Simulation summary

rhombohedral Rb₃Sb₇ (No. 148) / r²SCAN+rVV10 / calculated band gap Eg 1.0 eV
rhombohedral Na₅Au₁₃ (No. 160) / r²SCAN / shear modulus μ 28 GPa / E-modulus 75 GPa
K2HgI4 (Fd-3m) / r²SCAN+rVV10 / B0 15 GPa
NaF (I4/mcm) / GGA-PBE / calculated band gap Eg 5.3 eV [measured: NaF (Fm-3m): band gap = 11.5 eV]
KVCl3 (P63/mmc) / GGA-PBE / calculated density 2.56 g/cm³ / decomposition energy ΔEd (compound minus competing phases) -26 meV atom⁻¹ / cohesion energy 3.67 eV per atom
tetragonal CaEu₂UN₄ (No. 139) / r²SCAN / calculated band gap Eg 0.0 eV
hexagonal Li₂CrO₃ (No. 178) / r²SCAN+U / mean atomic volume 10 A^3/atom
monoclinic SmLuO₃ (No. 8) / GGA-PBE / calculated density 8.69 g/cm³ / decomposition energy ΔEd (compound minus competing phases) 42 meV atom⁻¹
LaRhGe (P213) / r²SCAN / mean atomic volume 23 A^3/atom
TlF3 (R-3c) / r²SCAN / calculated density 6.92 g/cm³ / decomposition energy ΔEd (compound minus competing phases) 36 meV atom⁻¹ / cohesion energy 3.15 eV per atom [measured: TlF3 (Pnma): density = 8.65 g/cm³ (298 K)]
hexagonal Ti₂V₂Mo₅C₉ (No. 187) / r²SCAN / shear modulus μ 208.7 GPa / E-modulus 516 GPa
monoclinic Fe₂ClF₅ (No. 5) / r²SCAN+U / mean atomic volume 13 A^3/atom
Na2LuBiS4 (I-4m2) / r²SCAN+rVV10 / calculated density 5.28 g/cm³ / decomposition energy ΔEd (compound minus competing phases) 43 meV atom⁻¹ / cohesion energy 4.17 eV per atom
rhombohedral Lu₂AgTaO₆ (No. 146) / r²SCANh / calculated direct band gap 4.36 eV / calculated density 9.31 g/cm³
monoclinic CsPdAgAs₂ (No. 11) / r²SCAN / calculated density 5.28 g/cm³ / cohesion energy 2.94 eV per atom / Fermi-level density of states 0.08 per eV per atom
rhombohedral LaAlGeI₂ (No. 160) / r²SCAN+D4 / energy per unit area required to peel a layer from the bulk 13.0 meV Å⁻²
hexagonal Eu₄Be₃Si₅ (No. 187) / r²SCAN / site magnetic moment (max.) 6.78 μ_B / saturation magnetisation μ_0M_s 1.40 T / absolute value of the spin polarization at EF 83 % / min(E_non-FM) − EFM 31 meV per magnetic atom
VCl3 (P-1) / r²SCAN+U+rVV10 / calculated density 2.83 g/cm³ / decomposition energy ΔEd (compound minus competing phases) -68 meV atom⁻¹ [measured: VCl3 (R-3): density = 2.82 g/cm³ (293 K, pyknometry)]
triclinic MnCl₂ (No. 2) / r²SCAN+U / magnetic moment 1.1 μB/atom
monoclinic Zn(OH)₂·H₂O (No. 4) / HSE / calculated band gap Eg 4.8 eV
orthorhombic KAgPdO₂ (No. 63) / PBEsol, on the structure from HSE06, of the electrons alone / PBEsol refractive index 2.477 / PBEsol-calculated refractive-index anisotropy Δn 0.694
orthorhombic RbMnFeS₃ (No. 20) / r²SCAN+rVV10 / calculated band gap Eg 0.6 eV
Tl2SrO2F4 (Ccce) / r²SCAN / calculated density 7.54 g/cm³ / decomposition energy ΔEd (compound minus competing phases) 20 meV atom⁻¹ / cohesion energy 4.00 eV per atom
tetragonal ThGeTe (No. 129) / GGA-PBE / calculated density 8.69 g/cm³ / decomposition energy ΔEd (compound minus competing phases) 36 meV atom⁻¹ / cohesion energy 5.11 eV per atom / Fermi-level density of states 0.23 per eV per atom [measured: ThGeTe (tetragonal): density = 8.97 g/cm³ (powder, X-ray density)]
monoclinic RbMn₂AlO₆ (No. 10) / r²SCAN+rVV10 (remark: the magnetic order is undecided) / magnetic moment 0.6 μB/atom
tetragonal CsLuO₂ (No. 129) / GGA-PBE / mean atomic volume 22 A^3/atom
BaTeO3 (P21/m) / PBE0 / calculated band gap Eg 4.6 eV [measured: optical gap = 3.8 eV (from a Tauc plot for direct transitions, at an unstated temperature, by diffuse reflectance, on a powder)]
NiAs-type TiS / derived from ABINIT (r²SCAN) and from the RPA on formation and cohesion (on PBE's orbitals) / random-phase approximation (RPA) correction to the energy of formation 0.04 eV per atom
orthorhombic Ba₄Fe₄O₁₁ (No. 65) / r²SCAN / calculated density 6.27 g/cm³ / cohesion energy 5.33 eV per atom
hexagonal ZrIrP (No. 186) / r²SCAN / calculated density 10.34 g/cm³ / decomposition energy ΔEd (compound minus competing phases) 122 meV atom⁻¹ / cohesion energy 6.54 eV per atom / Fermi-level density of states 0.41 per eV per atom
Ba2PdWO6 (Fm-3m) / r²SCAN / calculated density 7.78 g/cm³ / decomposition energy ΔEd (compound minus competing phases) 64 meV atom⁻¹ / cohesion energy 5.73 eV per atom
orthorhombic BaHfSe₃ (No. 62) / r²SCAN / magnetic moment 0.0 μB/atom